| Compound | Symmetry | Case | Method | Remark | Result | experimental value |
|---|---|---|---|---|---|---|
| Cs3RhF6 | No. 148 | - | r²SCAN | - | ⟨ε∞⟩ 2.443; static refractive index n(0) averaged over directions 1.563; birefringence n∥ − n⊥ relative to the optic axis 0.005 | - |
| ordered MgS0.5Te0.5 | No. 122 | at 1 GPa | r²SCAN0 | - | calculated energy band gap 4.50 eV | - |
| Ca2GeSe4 | No. 40 | - | PBEsol | - | effective mass of electrons 0.39 m₀ | - |
| NiPt2Au9 | No. 12 | +3% biaxial strain in the (001) plane | HSE06 | - | average volume per atom 17.0 Å^3/atom | - |
| KCaAt3 | No. 194 | - | r²SCAN | - | average volume per atom 49.3 Å^3/atom | - |
| B19 TiAu | No. 51 | -3% biaxial strain in the (100) plane, other dimensions held | HSE06 | - | calculated energy band gap 0.00 eV | - |
| ScPdAuSn | No. 216 | - | r²SCAN+SOC | - | heat of formation -0.74 eV per atom | - |
| cubic perovskite lanthanum aluminate | - | - | MS2 | - | average volume per atom 10.9 Å^3/atom | volume 11.11 Å³/atom (diffraction) |
| La2ScSbTe6 | No. 8 | - | rVV10 | without LO-TO splitting | highest optical phonon frequency at Γ 200 cm-1 | - |
| BaScTe3 | No. 12 | - | optB88-vdW | doubtful: it relaxed to a cell whose proportions differ from the given one's by over 8% | heat of formation -1.35 eV per atom | - |
| FePd3Al4 | No. 123 | - | r²SCAN | - | wavenumber of the lowest-lying optical phonon at the Brillouin zone centre (negative if imaginary) 83.43 cm-1 | - |
| YScIn2N4 | No. 99 | - | MACE-MPA-0 (machine-learned potential) | without LO-TO splitting | highest optical phonon frequency at Γ 581 cm-1 | - |
| Ga5N3As2 | No. 160 | +1% biaxial strain in the (10-10) plane | r²SCAN | without LO-TO splitting | highest optical phonon frequency at Γ 633 cm-1 | - |
| LaY5Sc2O12 | No. 1 | - | SG4 | doubtful | mh* (harmonic average over directions) 2.201 m₀ | - |
| RbTlCuAuI4 | C2 | +1% uniaxial strain along [100], other dimensions held | HSE12s | - | calculated energy band gap 3.81 eV | - |
| ordered Hf0.5Zr0.5SnTe4 | No. 119 | - | rev-vdW-DF2 | - | heat of formation -0.22 eV per atom | - |